1. SrSn3Te4 (Pm-3m): PET-OMAD-S (machine-learned potential) v_t (polycrystal) 1.871 km/s, Debye temperature derived from elastic moduli 194.5 K
2. Sr3PbSe4 (Pm-3m): PET-OMAD-S (machine-learned potential) v_t (polycrystal) 2.137 km/s, Debye temperature derived from elastic moduli 228.9 K
3. Sc2AlN3 (I4/mmm), +4.5% uniaxial strain along [001]: DFT (PBEsol) v_t (polycrystal) 6.116 km/s, Debye temperature derived from elastic moduli 913.0 K
4. Y4SbP3 (Pm-3m): PET-OMAD-S (machine-learned potential) v_t (polycrystal) 3.187 km/s, Debye temperature derived from elastic moduli 366.8 K
5. InAlO3 (R3m), -1.2% biaxial strain in the (0001) plane: DFT (PBEsol) v_t (polycrystal) 3.927 km/s, Debye temperature derived from elastic moduli 592.9 K
6. Sc3AlN4 (I4/mmm), -1% biaxial strain in the (001) plane: DFT (PBEsol) v_t (polycrystal) 6.303 km/s, Debye temperature derived from elastic moduli 949.5 K
7. BeZnS2 (P3m1), +3% biaxial strain in the (0001) plane: DFT (PBEsol) v_t (polycrystal) 3.551 km/s, Debye temperature derived from elastic moduli 453.1 K
8. Li2MgZnAs2 (P-4m2): DFT (PBEsol) v_t (polycrystal) 3.212 km/s, Debye temperature derived from elastic moduli 401.6 K
9. Zn4SeO3 (P-43m): DFT (PBEsol) v_t (polycrystal) 2.419 km/s, Debye temperature derived from elastic moduli 336.4 K
10. Li2Zn2AsP (P-4m2): PET-OMAD-S (machine-learned potential) v_t (polycrystal) 3.296 km/s, Debye temperature derived from elastic moduli 429.4 K
11. barium carbonate (BaCO3) (R3m), +4.5% uniaxial strain along [0001]: DFT (PBEsol) v_t (polycrystal) 2.337 km/s, Debye temperature derived from elastic moduli 314.0 K
12. Mg8Pb3Ge (Pm-3m): DFT (PBEsol) v_t (polycrystal) 2.338 km/s, Debye temperature derived from elastic moduli 263.3 K
13. InAl3P4 (R3m): DFT (PBEsol) v_t (polycrystal) 3.679 km/s, Debye temperature derived from elastic moduli 438.1 K
14. GaBAs2 (R3m), -0.75% biaxial strain in the (0001) plane: DFT (PBEsol) v_t (polycrystal) 3.504 km/s, Debye temperature derived from elastic moduli 442.6 K
15. ScAlRh2 (P4/mmm): DFT (PBEsol) v_t (polycrystal) 3.269 km/s, Debye temperature derived from elastic moduli 445.0 K
16. ScGaN2 (P3m1), +1% biaxial strain in the (0001) plane: DFT (PBEsol) v_t (polycrystal) 3.521 km/s, Debye temperature derived from elastic moduli 502.0 K
17. Mg4Rh3Au (Im-3m): PET-OMAD-S (machine-learned potential) v_t (polycrystal) 2.524 km/s, Debye temperature derived from elastic moduli 339.8 K
18. K4Li4TeS3 (I4mm): DFT (PBEsol) v_t (polycrystal) 2.575 km/s, Debye temperature derived from elastic moduli 298.3 K
19. Be4Te3Se (P-43m): DFT (PBEsol) v_t (polycrystal) 2.945 km/s, Debye temperature derived from elastic moduli 353.1 K
20. Na8SO3 (Pm-3m): DFT (PBEsol) v_t (polycrystal) 3.235 km/s, Debye temperature derived from elastic moduli 422.0 K
21. Zr2N2S (P-3m1), -1.5% biaxial strain in the (0001) plane: DFT (PBEsol) v_t (polycrystal) 3.880 km/s, Debye temperature derived from elastic moduli 535.6 K
22. TiNbC2 (P4/mmm): PET-OMAD-S (machine-learned potential) v_t (polycrystal) 4.945 km/s, Debye temperature derived from elastic moduli 746.0 K
23. Ge2SiC (P-4m2), -3% biaxial strain in the (001) plane: DFT (PBEsol) v_t (polycrystal) 3.754 km/s, Debye temperature derived from elastic moduli 497.6 K
24. Hf2SiGeS2 (P-4m2): PET-OMAD-S (machine-learned potential) v_t (polycrystal) 3.036 km/s, Debye temperature derived from elastic moduli 393.8 K
25. lithium antimonide (Li3Sb) (Fm-3m), +0.8% uniaxial strain along [110]: DFT (PBEsol) v_t (polycrystal) 2.812 km/s, Debye temperature derived from elastic moduli 357.3 K
26. Sc3RhAu2 (P-3m1): PET-OMAD-S (machine-learned potential) v_t (polycrystal) 2.079 km/s, Debye temperature derived from elastic moduli 265.3 K
27. α-GeTe (R3m), +2% biaxial strain in the (0001) plane: DFT (PBEsol) v_t (polycrystal) 1.915 km/s, Debye temperature derived from elastic moduli 211.8 K [expt.: unstrained GeTe (R3m): transverse speed of sound 1.8 km/s (polycrystal, resonant ultrasound spectroscopy); unstrained GeTe (trigonal, distorted NaCl, R3m): Debye temperature 205 K (calorimetric, three-dimensional Debye fit, 50 K to room temperature)]
28. wurtzite zinc sulfide (P63mc), +1% biaxial strain in the (0001) plane: DFT (PBEsol) v_t (polycrystal) 2.847 km/s, Debye temperature derived from elastic moduli 352.3 K [expt.: unstrained ZnS (F-43m): transverse speed of sound 2.776 km/s (295 K, Voigt-Reuss-Hill average of measured elastic constants); unstrained ZnS (zincblende, F-43m): Debye temperature 315 K]
29. Al2PAs (R3m): DFT (PBEsol) v_t (polycrystal) 3.724 km/s, Debye temperature derived from elastic moduli 442.7 K
30. Ga2AsN (P-4m2): PET-OMAD-S (machine-learned potential) v_t (polycrystal) 3.270 km/s, Debye temperature derived from elastic moduli 425.3 K
31. Cu3Al2InO6 (C2/m): DFT (PBEsol) v_t (polycrystal) 3.375 km/s, Debye temperature derived from elastic moduli 505.0 K
32. Mg4SnGe (P4/mmm): DFT (PBEsol) v_t (polycrystal) 3.126 km/s, Debye temperature derived from elastic moduli 359.7 K